First-principles data

When Tl2ZrF6 (P-3m1) (at 2.5 GPa) is calculated with r2SCAN meta-GGA, the static dielectric constant is 19.3. When β-BeO (biaxially strained by +1.5% in the (110) plane) is calculated with r2SCAN+D3(BJ), the static dielectric constant is 6.9. When unstrained BeO (P63mc) is measured, the static permittivity is 6.5 (ceramic, at 1 MHz). When CsAuCdSe2 (Cmme) (-1.5% biaxial strain in the (001) plane) is calculated with r2SCAN meta-GGA, the static dielectric constant is 9.8. When tetragonal GaZn2LiS4 (I-42m) (under 5 GPa) is calculated with DFT (PBEsol), the static dielectric constant is 8.0. When tetragonal AgLaOSe (P4/nmm) (under uniaxial strain of +1% in the [001] direction) is calculated with DFT (PBEsol) (remark: doubtful), the static dielectric constant is 22.2. When monoclinic ThLi2Rb2O4 (C2/m) (biaxially strained by +2.25% in the (010) plane) is calculated with r2SCAN meta-GGA, the static dielectric constant is 13.9. We ran r2SCAN+D3(BJ)-ATM on LiNbO3-type ZnTiO3 (R3c) (-3% uniaxial strain along [0001]) and found that its static dielectric constant is 36.8. Experiment gives unstrained ZnTiO3 (R-3) a static permittivity of 19 (ceramic, at 10 GHz). We ran DFT (PBEsol) on β-Al2TiO5 (Cmcm) (+1.5% biaxial strain in the (100) plane, other dimensions held) and found that its static dielectric constant is 17.0. When tetragonal Al2TeSe4 (I4/m) (under uniaxial strain of -1% in the [110] direction) is calculated with DFT (PBEsol), the static dielectric constant is 17.1. When orthorhombic Be4K4AsP3 (Imm2) is calculated with DFT (PBEsol) (remark: doubtful), the static dielectric constant is 9.7. When monoclinic AlYTe3 (P2_1/m) is calculated with DFT (PBEsol) (remark: doubtful), the static dielectric constant is 10.7. We ran r2SCAN+D3(BJ)-ATM on orthorhombic ZnMgS2 (Pmc2_1) and found that its static dielectric constant is 7.3. We ran r2SCAN meta-GGA on tetragonal K2SCl4IBr (I4) and found that its static dielectric constant is 10.2. We ran r2SCAN+D4 on tetragonal BiAgF4 (I4_1/amd) and found that its static dielectric constant is 31.5. We ran r2SCAN meta-GGA on monoclinic Ca3Sr3GeO8 (C2/m) ((001) biaxial strain, ε∥ = +3%, ε⊥ = 0) and found that its static dielectric constant is 20.9. We ran DFT (PBEsol) on Ca4N2HI (R-3m) and found that its static dielectric constant is 16.2. When Sc2O2S (P-3m1) is calculated with N12, the static dielectric constant is 20.2. When GeN3Cl (P21/m) is calculated with r2SCAN meta-GGA (remark: doubtful: it relaxed to a cell whose proportions differ from the given one's by over 8%), the static dielectric constant is 11.8. When monoclinic ZrHfO4 (Pc) is calculated with r2SCAN meta-GGA, the static dielectric constant is 23.6. Experimentally, Hf0.5Zr0.5O2 (orthorhombic Pca2_1 (ferroelectric), Pca21) has a static permittivity of 32 (film, 10 nm, 300 K, capacitance-electric field measurement). We ran r2SCAN+D4 on rhombohedral Ba4As2HBr (R-3m) (biaxially strained by -1.5% in the (0001) plane) and found that its static dielectric constant is 14.7. When Ra2TlTaO6 (Fm-3m) is calculated with AM05, the static dielectric constant is 38.2. When rhombohedral ZrBi2SrO6 (R-3) is calculated with r2SCAN meta-GGA, the static dielectric constant is 48.0. We ran r2SCAN meta-GGA on trigonal RaP2O6 (P-31m) (lattice fixed to that of RaAs2O6) and found that its static dielectric constant is 15.9. When tetragonal K2RbFrOCl2 (I4mm) is calculated with r2SCAN+D3(BJ)-ATM, the static dielectric constant is 8.8. We ran DFT (PBEsol) on orthorhombic AgNa2Br3 (Immm) and found that its static dielectric constant is 9.4. We ran r2SCAN meta-GGA on monoclinic MoInO4F (C2/m) (under uniaxial strain of +3% in the [001] direction, other dimensions fixed) and found that its static dielectric constant is 5.9. When monoclinic Ca2P2O7 (C2/m) is calculated with DFT (PBEsol), the static dielectric constant is 7.8. In the lab, Ca2P2O7 (α, P21/c) shows a static permittivity of 7.8 (ceramic, microwave frequency). When rhombohedral SnZnF6 (R-3) is calculated with r2SCAN meta-GGA, the static dielectric constant is 5.9. We ran DFT (PBEsol) on Sr3Ga3Ge2SbO14 (P321) and found that its static dielectric constant is 15.7. We ran r2SCAN+D4 on trigonal ZnBa2H6 (P-3m1) (biaxially strained by +1.2% in the (0001) plane) and found that its static dielectric constant is 15.8. We ran r2SCAN meta-GGA on trigonal RhLiS2 (P-3m1) (+4.5% shear, axes [0001] and [1-100]) and found that its static dielectric constant is 17.3. We ran DFT (PBEsol) on trigonal InSc3O6 (P-3m1) and found that its static dielectric constant is 25.3.